Calculated properties

- Ni5Rh3 in I-4m2: DFT-r2SCAN slope of ln(magnetic moment) vs. ln(volume) 1.04, B 223 GPa
- lanthanum manganese oxide LaMnO3 in Pnma: r2SCAN+U slope of ln(magnetic moment) vs. ln(volume) 0.28, B 161 GPa [experimental value: bulk modulus = 108 GPa]